Simulation summary

Formula & Space group & System & experimental value & Functional & Remark & Result \\
\hline
VWS3Se & #156 & - & - & LDA & - & magnetic moment 0.0 μB per atom \\
CuPtZr4 & #65 & - & - & EAM (force field) & doubtful: it relaxed to a cell whose proportions differ from the given one's by over 8% & shear modulus (Hill average) 32.25 GPa; Young's modulus (Hill average) 88.72 GPa; Poisson's ratio (Hill average) 0.375; longitudinal speed of sound in a polycrystal 4.302 km/s; transverse speed of sound in a polycrystal 1.921 km/s; elastic Debye temperature 238.8 K \\
MnHg2CdS4 & #8 & - & - & r2SCAN & not the ground state & theoretical band gap 0.3 eV \\
Cu2BaP4 & #139 & - & - & HSE06 & - & volume 19 Å³ per atom \\
TiNbGa2 & P4/mmm & - & - & PBEsol & - & bulk modulus 147 GPa \\
Ca2N2F & #15 & - & - & r2SCAN & - & density of states within about 0.2 eV of the Fermi level 0.263 states/eV per atom \\
PbGe2Br6 & #12 & - & - & r2SCAN & doubtful: two programs disagree under PBEsol & lattice constant b 8.742 Å; lattice constant c 6.850 Å \\
Al2Ga5P3Sb4 & #160 & P = 6 GPa & - & PBEsol & - & volume 23 Å³ per atom \\
Cd2Be2STe3 & P3m1 & - & - & HISS & - & theoretical smallest direct gap 1.527 eV \\
w-boron arsenide & - & under biaxial strain of -0.5% in the (10-10) plane & unstrained BAs (F-43m): volume 13.63 Å³/atom (diffraction) & r2SCAN & - & volume 14 Å³ per atom \\
GaScN2 & #99 & - & - & SCAN & doubtful: it includes the strain energy of another functional's geometry & formation energy -1.1 eV per atom \\
Sn4PbMgSe3S3 & #10 & - & - & MACE-MPA-0 (machine-learned potential) & - & shear modulus (Hill average) 20.00 GPa; Young's modulus (Hill average) 51.98 GPa; highest zone-centre vibration of the computed cell 233.1 cm⁻¹; Poisson's ratio (Hill average) 0.299; longitudinal speed of sound in a polycrystal 3.561 km/s; transverse speed of sound in a polycrystal 1.906 km/s \\
TaOBr2I & #12 & - & - & SevenNet-l3i5+D3(BJ) (machine-learned potential) & - & shear modulus (Hill average) 10.74 GPa; Young's modulus (Hill average) 27.86 GPa; highest zone-centre vibration of the computed cell 404.7 cm⁻¹; Poisson's ratio (Hill average) 0.298 \\
Sn7Ge3Si2 & #156 & - & - & HSE06 & - & theoretical band gap 0.0 eV \\
BaNa4As2 & #166 & - & - & r2SCAN+D4 & - & formation energy -0.8 eV per atom \\
aluminum telluride (Al2Te3) & #109 & - & - & WC & - & volume 35 Å³ per atom \\
In3BNP3 & #8 & - & - & MACE-MPA-0 (machine-learned potential) & - & shear modulus (Hill average) 18.69 GPa; Young's modulus (Hill average) 49.24 GPa; highest zone-centre vibration of the computed cell 749.9 cm⁻¹; Poisson's ratio (Hill average) 0.317; longitudinal speed of sound in a polycrystal 3.836 km/s; transverse speed of sound in a polycrystal 1.985 km/s \\
PtCuCaSi2 & #119 & - & - & PBEsol & - & volume 16 Å³ per atom \\
CdSr2O3 & #44 & - & - & OFR2 & - & electron effective mass 0.32 electron masses \\
Hg4PbSe5 & #119 & - & - & r2SCAN & - & theoretical band gap 0.2 eV \\
In2S2Te & #109 & - & - & AM05 & - & hole mass (harmonic mean over directions) 2.180 m_e \\
Cu2LuLaO2Se2 & #99 & - & - & PBEsol+U & doubtful & mean electronic relative permittivity 8.228; long-wavelength refractive index (mean over directions) 2.869 \\
orthorhombic tridymite (silica) & #20 & P = 3 GPa & - & r2SCAN & - & lowest optical phonon at the zone centre (negative if imaginary) 57.59 cm⁻¹ \\
lead metastannate (PbSnO3) & #160 & - & PbSnO3 (Fd-3m): band gap 2.8 eV (powder, UV-vis diffuse reflectance) & rMS-RPBEl & - & theoretical smallest direct gap 2.179 eV \\